First-principles data

BrIORb$_4$ (I4mm) was studied in r²SCAN+D3(BJ)-ATM, where its computed direct band gap equals 1.123 eV.
Within RS-DDH, Rb$_{2}$TiCl$_{4}$Br$_{2}$ (I4/mmm) is found to have a computed direct band gap of 4.166 eV.
Within hybrid DFT (HSE06), HgZn4Se2Te3 (R3m) (-2.4% uniaxial strain along [11-20]) is found to have a computed direct band gap of 0.511 eV.
CsKTe (F-43m) was studied in mBEEF, where its computed direct band gap equals 2.741 eV.
Ga$_{3}$Al$_{2}$P$_{3}$As$_{2}$ (Imm2) was studied in DFT (r2SCAN), where its computed direct band gap equals 1.675 eV.
GeSi$_{3}$ (P3m1) ((0001) biaxial strain, ε = +2.4%) was studied in ωB97X, where its computed direct band gap equals 5.221 eV.
As measured, BeO (P63mc) at ambient pressure has a band gap of 10.6 eV. Within hybrid DFT (HSE06), BeO (P4$_{2}$/mnm) (pressure: 2.5 GPa) is found to have a computed direct band gap of 9.195 eV.
Within DD-r²SCANH, CO$_{2}$ (C2) ((001) biaxial strain, ε = -1%) is found to have a computed direct band gap of 12.76 eV.
ZrHf$_{2}$SSe$_{5}$ (P3m1) (ε_[11-20] = -1.5%, uniaxial) was studied in r²SCAN0, where its computed direct band gap equals 2.416 eV.
Within r²SCAN+D3(BJ)-ATM, As4S5 (P21) (on the lattice of P4S5) is found to have a computed direct band gap of 1.931 eV.
Experimentally, LiO (P63/mmc) has an optical gap of 3.0 eV (powder, 295 K, UV/Vis diffuse reflectance). Within HSE12, LiO (P-62m) is found to have a computed direct band gap of 5.853 eV.
Within v2-sregTM, CaAg$_{2}$GeS$_{4}$ (I222) is found to have a computed direct band gap of 0.779 eV.
SrO$_{2}$ (C2/c) (-2.25% biaxial strain in (001), no Poisson relaxation) was studied in DD-RSH-CAM, where its computed direct band gap equals 7.839 eV.
Measurements on unstrained WS2 (P63/mmc) find a smallest direct gap of 1.97 eV (spectroscopic ellipsometry). Within HSE06+D3(BJ), 2H-WS2 (P63/mmc) (+2.25% uniaxial strain along [11-20]) is found to have a computed direct band gap of 2.109 eV.
Within HSE12s, GeSbTe3 (R-3) is found to have a computed direct band gap of 0.239 eV.
MgZn2WN4 (I-42m) was studied in evGW@r²SCAN, where its computed direct band gap equals 4.182 eV.
In experiments on unstrained InSe (rhombohedral, R3m), the smallest direct gap is 1.35 eV. Within DD-RSH-CAM, gamma-InSe (R3m) (+3.38% shear strain between [1-100] and [11-20]) is found to have a computed direct band gap of 1.486 eV.
Within hybrid DFT (HSE06), Ba$_{3}$Sb$_{2}$O$_{8}$ (R-3m) ((0001) biaxial strain, ε = +1.2%) is found to have a computed direct band gap of 4.675 eV, a strain energy per atom of 1.534 meV per atom and a mean in-plane normal stress in the tension-positive convention of 1.143 GPa.
In experiments on unstrained MgSiO3 (enstatite, Pbca), the band gap is 8.8 eV (300 K, normal-incidence specular reflectance). MgSiO$_{3}$ (C2/m) ((001) biaxial strain, ε = +0.8%) was studied in DD-RSH-CAM, where its computed direct band gap equals 9.042 eV.
Sc2AlN3 (Pmmm) was studied in SCAN0, where its computed direct band gap equals 2.441 eV.
SrAg$_{2}$Te$_{2}$ (P-3m1) was studied in HSE12s, where its computed direct band gap equals 1.798 eV.
Y$_{2}$ScInN$_{4}$ (P4mm) was studied in SCAN0, where its computed direct band gap equals 2.462 eV.
V$_{4}$Co$_{4}$SiGe$_{3}$ (P-43m) (pressure: 16 GPa) was studied in revM11, where its computed direct band gap equals 6.574 eV.
stannite-type Cu$_{2}$HgSiTe$_{4}$ was studied in DFT (r2SCAN), where its computed direct band gap equals 0.314 eV.